First-principles data

Task: estimate the r2SCAN+rVV10 result for 2H-MoSe2.
Answer: thermal expansion coefficient along the a axis at 300 K 7.0 ppm/°C, thermal expansion coefficient along the b axis at 300 K 7.0 ppm/°C and lattice thermal expansion coefficient (1/c)(dc/dT) at 300 K 7.5 ppm/°C
Experiment gives it a linear thermal expansion coefficient of 7.2 10⁻⁶/K (in the basal plane, 293 to 1073 K, X-ray diffraction).